First-principles data

Formula, Space group, Case, Theory, Remark, Result, experimental value
TiVCoAl (1 1 0), "F-43m, cubic", 8.4 Å thick film, GGA-PBEsol, -, net magnetic moment μ 0.69 μ_B/atom, -
cubic inverse perovskite Ca₃GeO, -, "Cu_Ca defect, 1/21 substitution", AM05, -, calculated energy gap between occupied and unoccupied states 0.000 eV, -
TiAgF₆, "P-1, triclinic", "neutral Va_F defect (site 1 of 3), 32-atom simulation cell", HSE, -, calculated widest gap in the density of states around EF 2.655 eV; calculated energy gap between occupied and unoccupied states 0.301 eV; total spin magnetic moment of the cell 3 Bohr magnetons; highest spin magnetic moment among all atomic sites 0.697 Bohr magnetons, -
ordered HfPtS₁.₅Se₂.₅, -, 2D sheet, HSEsol, doubtful, IP 6.10 eV, -
Mo₃Co₃Al₂, "R32, rhombohedral", -, r²SCAN+rVV10, -, electronic density of states near the Fermi level (within about 0.4 eV) 0.840 states/eV per atom, -
perovskite LuGaO₃ (0 0 1), -, 10.3 Å thick film, r²SCAN+rVV10, -, EA 3.33 eV, -
BaIrGaO₆ (11-20), "P312, trigonal", 5.2 Å thick film, LDA, -, IP 5.97 eV, -
MnNi₃Ga, "C2/c, monoclinic", -, LDA, doubtful: it includes the strain energy of another functional's geometry, enthalpy of formation -0.26 eV/atom, -
HfZrRuCo, F-43m, "(110) surface, 6.7 Å film", LDA, doubtful: it includes the strain energy of another functional's geometry, surface energy 2.37 J/m2, -
bismuth iron oxide, "R-3c, rhombohedral", -, GGA-PBEsol, -, electronic density of states near the Fermi level (within about 0.4 eV) 0.624 states/eV per atom; spin polarisation in the vicinity of the Fermi level -60.31 %; highest spin magnetic moment among all atomic sites 2.734 Bohr magnetons, "BiFeO3 (perovskite, R3c): ordered moment = 3.7 μB (for Fe, neutron diffraction)"
Pd₄Sn (1 0 0), "Fdd2, orthorhombic", 9.6 Å thick film, GGA-PBEsol, "doubtful: the cells may differ in a second way, such as a distortion that only some of them made, so their differences needn't come from the stated change", E_vac − EF 5.04 eV, -
Cd3Zn3SSe5, P3m1, "neutral Se vacancy (site 2 of 5), 36-atom cell, from the pure elements", HSE, doubtful: it includes the strain energy of another functional's geometry, ΔEf 3.33 eV, -
Pt₂ZnGe₂ (11-20), "P-3m1, trigonal", 8.6 Å thick film, r²SCAN+SOC, -, surface energy 0.78 J/m2, -
nickel monoboride, "I4₁/amd, tetragonal", -, GGA-PBEsol, -, enthalpy of formation -0.29 eV/atom, "NiB (orthorhombic, Cmcm): formation enthalpy = -46.4 kJ/mol (298 K)"
HfMoGe (0 0 1), "Pnma, orthorhombic", 4.1 Å thick film, BEEF-vdW, -, E_vac − EF 4.51 eV, -
AuCu₆Sn₅, "P-6m2, hexagonal", "neutral Au_Sn defect (site 3 of 3), 36-atom simulation cell", GGA-PBEsol, -, electronic density of states near the Fermi level (within about 0.4 eV) 0.366 states/eV per atom, -
CrFe₂Pd₈ (0 0 1), "C2/m, monoclinic", 11.6 Å thick film, HISS, not the ground state, net magnetic moment μ 1.13 μ_B/atom, -
Ta₃TiC₄ (1 0 0), "I4/mmm, tetragonal", 11.0 Å thick film, LDA, -, electronic density of states near the Fermi level (within about 0.2 eV) 0.419 states/eV per atom, -
CaLa₂Zn (1 1 0), "P4mm, tetragonal", 12.9 Å thick film, HSE, -, E_vac − EF 2.84 eV, -
Sc₄AgZn (1 1 0), "P4/mmm, tetragonal", 9.2 Å thick film, HSE, doubtful: it includes the strain energy of another functional's geometry, surface energy 1.11 J/m2, -
Ni6Ag2SnPb11, Pm, -, HISS, -, calculated electronic band gap 0.00 eV, -
Sc₅PBiAs₃, "Imm2, orthorhombic", -, GGA-PBEsol, -, enthalpy of formation -1.26 eV/atom, -
Ag8Zn2Ga, C2/m, "(110) surface, 7.8 Å film", r²SCAN, -, surface energy 1.05 J/m2, -
Cu3AsS4, Pmn21, "Fe substituting for Cu (site 1 of 2), 1 in 12", HSE, -, calculated widest gap in the density of states around EF 0.582 eV; calculated energy gap between occupied and unoccupied states 0.582 eV; total spin magnetic moment of the cell 3 Bohr magnetons; highest spin magnetic moment among all atomic sites 3.439 Bohr magnetons, undoped Cu3AsS4 (Pmn21): band gap = 1.24 eV